Computed values

compound & space group & experiment & functional & static dielectric constant \\
\hline
BiNbO4 & Pnna & static permittivity = 42 (with 0.75 wt% of V₂O₅ added, by microwave dielectric measurement, on a polycrystal over 94% dense) & HSE06 hybrid DFT & 49.2 \\